Computed values

| formula | space group | functional | mean atomic volume [A^3/atom] | experimental value |
|---|---|---|---|---|
| YTaRu4Sn2 | No. 123 | r2SCAN meta-GGA | 16.8 | - |
| strontium tellurite | No. 58 | r2SCANh | 19.6 | SrTeO3 (C2): volume 17.89 Å³/atom (295 K, diffraction) |
| Hf2CPo | No. 194 | DFT (PBEsol) | 17.9 | - |
| 2H-cuprous ferrite | No. 194 | r2SCAN+U | 11.5 | volume 11.42 Å³/atom (diffraction) |
| MgHgAuAlO4 | No. 10 | r2SCAN+rVV10 | 11.8 | - |
| aluminum monosulfide | No. 166 | optB86b-vdW | 21.9 | - |
| (NO)2(B2F7)(BF4) | No. 5 | r2SCAN+rVV10 | 12.5 | - |
| Ba6ThO8 | No. 225 | r2SCAN meta-GGA | 22.1 | - |
| Al3BC | No. 194 | r2SCAN meta-GGA | 12.5 | - |
| CaGeSeO6 | No. 188 | r2SCAN meta-GGA | 11.7 | - |
| Cu4TiTeSe3 | No. 160 | HSE06 hybrid DFT | 21.1 | - |
| CdZn2Sb3 | No. 14 | r2SCAN meta-GGA | 27.4 | - |
| Ag2SnTeS2 | No. 44 | r2SCAN+rVV10 | 26.7 | - |
| CdGa4ON4 | R3m | r2SCAN meta-GGA | 12.1 | - |
| KNa4Ca4(AsO4)4F | No. 87 | r2SCAN meta-GGA | 13.4 | - |
| CuCoSe2S2 | P21/c | r2SCAN meta-GGA | 16.4 | - |
| Mg2Re2Te5 | No. 148 | r2SCAN meta-GGA | 35.9 | - |
| copper titanate | No. 9 | r2SCAN+U | 10.3 | - |
| claudetite I (diarsenic trioxide) | - | r2SCAN+rVV10 | 15.3 | volume 15.30 Å³/atom (diffraction) |
| Ba4MgSb3O12 | No. 229 | r2SCAN meta-GGA | 14.1 | - |
| LaZnPO | No. 129 | HSE06 hybrid DFT | 18.2 | - |
| CaCu2O3 | No. 51 | r2SCAN+U | 11.9 | - |
| CrTi2V2O8 | No. 1 | r2SCAN+U | 10.4 | - |
| Sc2S3 | C2/m | HSE06 hybrid DFT | 21.6 | - |